At the DFT-LDA level, the TiCu(11-20) surface in P-6m2, #187 (6.6 Å thick film) shows a theoretical band gap of 0.0 eV.
According to AM05, B2AsN in Cm has a theoretical band gap of 1.9 eV.
According to GGA-PBE, a (001) surface slab of nickel monoaluminide (around 10 Å in thickness, indices relative to the ordered structure's axes) has a theoretical band gap of 0.0 eV.
According to GGA-PBE, a (110) surface slab of strontium fluoride (slab thickness of about 8 Å) has a theoretical band gap of 5.6 eV.
At the DFT-LDA level, Fe2Co3Ni3 in Pmmm, #47 shows a theoretical band gap of 0.0 eV.
At the HSE level, K8TiPbO8 in P1, #1 shows a theoretical band gap of 3.4 eV.
At the GGA-PBEsol level, the ZrPtSi2(100) surface in Pmn21, #31 (8.1 Å thick film) shows a theoretical band gap of 0.0 eV.
According to GGA-PBE, ordered Ta0.25Nb0.75As0.25P0.75 in Cm, #8 has a theoretical band gap of 0.0 eV.
According to GGA-PBE, Fe3NiAs8 in P2/m, #10 has a theoretical band gap of 0.0 eV.
According to PBE+D3(BJ), a 2D sheet of epsilon-gallium(II) selenide (layer count 2) has a theoretical band gap of 1.5 eV. When GaSe (trilayer, P-6m2) is measured, the band gap is 2.3 eV (few layers, film, 3 layers, scanning tunnelling spectroscopy).
According to r²SCAN+D3(BJ)-ATM, a 2D sheet of zirconium trisulfide has a theoretical band gap of 1.5 eV.
At the AM05 level, alpha-quartz SiO2 in P3121 shows a theoretical band gap of 5.8 eV. In the lab, it shows a band gap of 9.0 eV (quartz, approximate).
At the GGA-PBE level, the NbBi(110) surface in I41md, #109 (6.8 Å thick film) shows a theoretical band gap of 0.0 eV.
At the HSE06@PBE level, the Li2HOI(001) surface in Pnma, #62 (9.7 Å thick film) shows a theoretical band gap of 4.8 eV.
At the PBEsol+D3(BJ) level, AlIn3Ga2As6 in P1, #1 shows a theoretical band gap of 0.3 eV.
According to PBE0@PBE, the ordered Cd0.5Zn0.5Te(11-20) surface in R3m, #160 (6.6 Å thick film) has a theoretical band gap of 3.0 eV.